{"formula": "bismuthinite (Bi₂S₃)", "case": "-3% strain applied along the [001] axis", "observed": "Bi2S3 (Pnma): electron mass = 0.76 m_e (polycrystal, 3.4e+19 carriers per cm³, 295 K)", "xc": "r2SCAN+D3(BJ)", "electron effective mass [m_0]": 0.51}
{"formula": "Be2Mg3Se2Te3", "sg": "R3m", "case": "+2% biaxial strain in the (0001) plane", "xc": "PBEsol", "average volume per atom [Å³ per atom]": 26.7}
{"formula": "BaCu₄P₂", "sg": "R3̄m", "case": "ε_biax = -3% in the (0001) plane, all other strains zero", "xc": "r²SCAN", "density of states within about 0.2 eV of the Fermi energy [states/eV per atom]": 0.272, "mean biaxial stress (tension positive) [GPa]": -8.412}
{"formula": "SrIrPd", "sg": "Imma", "xc": "SevenNet-0 (machine-learned potential)", "frequency of the lowest Γ-point optical mode (negative values denote imaginary frequencies) [cm⁻¹]": 58.86}
{"formula": "tetragonal Mo₂B", "sg": "I4/mcm", "case": "uniaxially strained by +1% along [001], zero transverse strain", "xc": "PET-OMAD-S (machine-learned potential)", "total energy per atom referenced to zero strain [meV/atom]": 1.519, "tension-positive uniaxial stress [GPa]": 4.059}
{"formula": "Bi₂Sb₄SeTe₈", "sg": "Cm", "case": "+1.2% isotropic strain within the (001) plane", "xc": "r2SCAN+D3(BJ)", "total energy per atom referenced to zero strain [meV/atom]": 2.092, "mean biaxial stress (tension positive) [GPa]": 0.845}
{"formula": "Ta8Pb", "sg": "I4/mmm", "xc": "PBEsol", "remark": "without LO-TO splitting", "highest optical phonon frequency at Γ [cm⁻¹]": 181}
{"formula": "TlAgMnSnCl₆", "sg": "R3", "case": "using the TlAgMnSnBr₆ cell parameters", "xc": "MS2", "maximum local spin moment [μ_B]": 4.417}
{"formula": "CrAlF₆", "sg": "Fm3̄m", "xc": "Hartree-Fock", "maximum local spin moment [μ_B]": 2.915}
{"formula": "Cd₃GeS₃Te", "sg": "Amm2", "xc": "revTPSS", "E_onset (α = 10 μm⁻¹) [eV]": 2.125, "reflectance (589 nm) [%]": 32.48, "n at 589 nm": 3.590, "k at 589 nm": 0.448, "n at 193 nm": 1.784, "k at 193 nm": 1.997}
{"formula": "Sr₃Mg₃SeTeS₄", "sg": "C2", "xc": "PBEsol", "hole conductivity effective mass (directional harmonic mean) [m_0]": 0.564}
{"formula": "Mn₃Sn", "sg": "P6₃/mmc", "observed": "ordered moment = 3 μB (for Mn, by neutron diffraction)", "xc": "HSE06", "density of states within about 0.2 eV of the Fermi energy [states/eV per atom]": 0.409, "near-EF spin polarization [%]": -29.17, "maximum local spin moment [μ_B]": 3.488}